Calculated properties

| Formula | Symmetry | System | Method | Remark | Result | measured |
|---|---|---|---|---|---|---|
| Ga3Rb | I-4m2 | - | r2SCAN+rVV10 | - | formation energy -0.23 eV/atom | - |
| CaGaGe | P63/mmc | - | r²SCAN | - | volume 22.1 Å³ per atom | volume 22.31 Å³/atom (diffraction) |
| Ca5Ga2Bi6 | Pbam | - | r2SCAN+rVV10 | - | shear modulus G 23 GPa; Young's modulus 58 GPa | - |
| Fe5Si(10-13) | P-3m1 | - | r²SCAN | - | WF 4.05 eV | - |
| ZnTe | P6422 | point defect Sn_Te | the study of a defect (r2SCAN+rVV10, against HSE06's band edges) | - | defect formation energy (DFE) with EF at the center of the band gap, under defect-favoring growth conditions 1.52 eV | - |
| Ca5Si2N6(11-3) | C2/m | - | r²SCAN | - | surface energy σ 1.17 J/m2 | - |
| GaHf3C | Cmcm | point defect N_i | r²SCAN | - | binding energy of a single interstitial N atom 1.92 eV; effective volume of one added nitrogen atom 7.2 Å^3; change in total magnetization of the cell upon insertion of one N atom 0.00 μB | - |
| V6GaSi | Pm-3 | - | r²SCAN | - | formation energy -0.37 eV/atom | - |
| CuC32N8F16 | P-1 | - | r²SCAN | the magnetic order is undecided | total magnetic moment per atom 0.02 μ_B/atom | - |
| monoclinic TaLaO4 | - | point defect Na_i | r2SCAN, against HSE06's band edges | - | donor level below the CBM 0.31 eV; distance of the deepest charge transition level from the closer band edge 0.31 eV | - |
| AlNbHfC | P-3m1 | - | r²SCAN | - | equilibrium crystal shape (ECS) elongation 1.14; equilibrium crystal shape (ECS) flatness 1; proportion of the equilibrium particle surface occupied by the dominant facet type 41 %; area-weighted mean surface energy from the Wulff construction 2.20 J/m2; formation energy of a 5 nm nanoparticle -0.398 eV/atom; sphericity Ψ of the equilibrium particle shape 0.93 | - |
| AlNb4C2(130) | Cmcm | - | PBEsol | - | WF 4.30 eV | - |
| SnGa5La3O14 | P321 | - | r²SCAN | - | crystallographic density Dx 6.00 g/cm³; formation energy with respect to competing phases -3 meV per atom; energy of cohesion 5.65 eV/atom | - |
| BeZn2O3(010) | Cmc21 | - | r²SCAN | - | surface energy σ 1.21 J/m2 | - |
| Mo3Ba4O10 | P21 | - | HSE06 | - | calculated band gap 0.95 eV | - |
| ZrScN2 | P4/mmm | - | r2SCAN+rVV10 | - | equilibrium crystal shape (ECS) elongation 1.03; equilibrium crystal shape (ECS) flatness 1; area-weighted mean surface energy from the Wulff construction 1.777 J/m2; formation energy of a 5 nm nanoparticle -1.994 eV/atom; sphericity Ψ of the equilibrium particle shape 0.81 | - |